DFT results

Zr-Ta compound ZrTa in R-3m, rhombohedral by r2SCAN+rVV10 → density of states within about 0.2 eV of the Fermi energy 1.272 states/eV per atom, average electron speed at the Fermi level 5.305 10⁵ m/s
ordered Sn1.5Ge0.5C in I-4m2, tetragonal, [110] axis strained by +1.5%, remaining dimensions unchanged by RPBE (remark: doubtful) → density of states within about 0.2 eV of the Fermi energy 0.125 states/eV per atom
niobium zirconium vanadium silicide (NbZrV2Si4) in Pmm2, orthorhombic, under an applied pressure of 4 GPa by DFT-r2SCAN → density of states within about 0.2 eV of the Fermi energy 0.609 states/eV per atom
Li2ZrMoO4 in P-6m2 by DFT-r2SCAN → density of states within about 0.2 eV of the Fermi energy 0.611 states/eV per atom
Sc-Ru-Ga compound ScRuGa2 in Fm-3m, cubic by revPBE → density of states within about 0.2 eV of the Fermi energy 0.451 states/eV per atom, average electron speed at the Fermi level 5.162 10⁵ m/s
cobalt platinum silicide (Co3PtSi4) in R3, rhombohedral, [0001] axis strained by +2%, remaining dimensions unchanged by DFT-PBE → density of states within about 0.2 eV of the Fermi energy 0.449 states/eV per atom, applied uniaxial stress (σ > 0 for tension) 6.363 GPa
lithium calcium magnesium silicide (Li4CaMgSi2) in R3m, rhombohedral by PBEsol+D3 → density of states within about 0.2 eV of the Fermi energy 0.161 states/eV per atom
platinum palladium nickel germanide (PtPdNi2Ge4) in Pm, monoclinic, [001] axis strained by -3%, remaining dimensions unchanged by DFT-PBE → density of states within about 0.2 eV of the Fermi energy 0.279 states/eV per atom, E(ε) − E(0) 8.351 meV atom⁻¹, applied uniaxial stress (σ > 0 for tension) -5.856 GPa
Ru3CoNi4 in P2/m by DFT-PBE → density of states within about 0.2 eV of the Fermi energy 1.453 states/eV per atom, spin polarisation near the Fermi level -24.91 %, largest local spin magnetic moment μ_spin 1.731 Bohr magnetons
Rb in Im-3m, cubic by RPBE → density of states within about 0.2 eV of the Fermi energy 0.928 states/eV per atom, average electron speed at the Fermi level 7.400 10⁵ m/s
Ni-Fe compound NiFe in R-3m, rhombohedral by DFT-PBEsol → density of states within about 0.2 eV of the Fermi energy 0.915 states/eV per atom, average electron speed at the Fermi level 3.450 10⁵ m/s, spin polarisation near the Fermi level -43.61 %, largest local spin magnetic moment μ_spin 2.382 Bohr magnetons [experimental value: Fe0.5Ni0.5 (alloy, Fm-3m): ordered moment 2.6 μB (for Fe, neutron diffraction and magnetometry)]
tungsten tin sulfide (WSnS4) in Cmmm, orthorhombic, same cell size and shape as VSnS4 by rSCAN → density of states within about 0.2 eV of the Fermi energy 0.542 states/eV per atom
NbMoCN in R3m, rhombohedral by PW91 → density of states within about 0.2 eV of the Fermi energy 0.390 states/eV per atom, average electron speed at the Fermi level 5.206 10⁵ m/s
ZrWSe2S2 in P3m1 by PBE+D3(BJ) (remark: doubtful) → density of states within about 0.2 eV of the Fermi energy 0.188 states/eV per atom
sodium antimonide (Na3Sb) in Pmm2, orthorhombic, [010] axis strained by +2.4%, remaining dimensions unchanged by DFT-PBEsol (remark: doubtful) → density of states within about 0.2 eV of the Fermi energy 0.217 states/eV per atom, average electron speed at the Fermi level 6.597 10⁵ m/s, E(ε) − E(0) 1.954 meV atom⁻¹
ordered CdS0.5Se0.5 in P4/mmm, tetragonal, under an applied pressure of 6 GPa by DFT-PBE → density of states within about 0.2 eV of the Fermi energy 0.077 states/eV per atom
VAsBr in P3m1, trigonal by DFT (LDA) → density of states within about 0.2 eV of the Fermi energy 1.024 states/eV per atom, average electron speed at the Fermi level 2.281 10⁵ m/s, largest local spin magnetic moment μ_spin 0.000 Bohr magnetons
magnesium osmium nitride (Mg4OsN4) in P-43m, cubic by DFT-PBE → density of states within about 0.2 eV of the Fermi energy 0.513 states/eV per atom, spin polarisation near the Fermi level -31.42 %
Ru2CoNi in P4/mmm, on the lattice of Fe2CoNi by DFT-PBE → density of states within about 0.2 eV of the Fermi energy 1.446 states/eV per atom, spin polarisation near the Fermi level -41.31 %, largest local spin magnetic moment μ_spin 1.407 Bohr magnetons
hexagonal Mn3Ga in P63/mmc by DFT-r2SCAN (remark: not the ground state) → density of states within about 0.2 eV of the Fermi energy 0.895 states/eV per atom, spin polarisation near the Fermi level 21.52 %, largest local spin magnetic moment μ_spin 2.907 Bohr magnetons [experimental value: ordered moment 2.4 μB (D0_19, for Mn)]
ZnSnS2 in R-3m, on the lattice of ZnGeS2 by WC (remark: doubtful) → density of states within about 0.2 eV of the Fermi energy 0.107 states/eV per atom
CsCl-type ZnAg by DFT-PBE → density of states within about 0.2 eV of the Fermi energy 0.244 states/eV per atom, average electron speed at the Fermi level 15.03 10⁵ m/s, G_VRH 21.53 GPa, E_Hill 60.08 GPa, elastic constant C11 100.2 GPa, elastic constant C12 93.16 GPa [experimental value: C11 101.9 GPa (ultrasonic pulse-echo data of Matsuo 1980)]
CoSi in Fm-3m by DFT-PBE → density of states within about 0.2 eV of the Fermi energy 0.767 states/eV per atom, average electron speed at the Fermi level 4.235 10⁵ m/s, energy per atom referenced to the P213 structure 703.1 meV atom⁻¹
Li3BIn in Pm-3m, cubic by WC (remark: doubtful) → density of states within about 0.2 eV of the Fermi energy 0.545 states/eV per atom
Mo-Rh-Pt-Al compound Mo2RhPtAl4 in R-3m, rhombohedral, under an applied pressure of 12 GPa by r2SCAN+rVV10 → density of states within about 0.2 eV of the Fermi energy 0.995 states/eV per atom, largest local spin magnetic moment μ_spin 1.128 Bohr magnetons
strontium barium rhodium oxide (SrBaRhO4) in I4mm, tetragonal by DFT-r2SCAN (remark: doubtful) → density of states within about 0.2 eV of the Fermi energy 0.352 states/eV per atom, spin polarisation near the Fermi level -82.70 %, largest local spin magnetic moment μ_spin 0.676 Bohr magnetons
MoTiSeTe3, 2D sheet, same cell size and shape as WMoSeTe3 by DFT-PBEsol → density of states within about 0.2 eV of the Fermi energy 0.733 states/eV per atom
B1 SiC by WC → density of states within about 0.2 eV of the Fermi energy 0.160 states/eV per atom, average electron speed at the Fermi level 5.039 10⁵ m/s, G_VRH 211.9 GPa, E_Hill 493.1 GPa [experimental value: SiC (phase not stated): shear modulus 174 GPa (ceramic, reaction bonded, density 3210 kg/m3), Young's modulus 420 GPa (297 K, CVD)]
niobium tantalum carbide (NbTaC) in R3m, rhombohedral by MS2 → density of states within about 0.2 eV of the Fermi energy 0.639 states/eV per atom, average electron speed at the Fermi level 3.754 10⁵ m/s
hafnium niobium titanium carbide (Hf2NbTi2C5) in Imm2, orthorhombic by DFT-r2SCAN → density of states within about 0.2 eV of the Fermi energy 0.194 states/eV per atom
manganese cobalt nitride (Mn2Co2N) in P4/mmm, tetragonal, biaxial ε_∥ = -1%, (110) plane by DFT-r2SCAN → density of states within about 0.2 eV of the Fermi energy 0.649 states/eV per atom, spin polarisation near the Fermi level -7.45 %, largest local spin magnetic moment μ_spin 3.092 Bohr magnetons
Sr-Pd-In compound Sr2Pd2In in C2/c, monoclinic, biaxial ε_∥ = +4.5%, (100) plane by DFT (LDA) → density of states within about 0.2 eV of the Fermi energy 0.482 states/eV per atom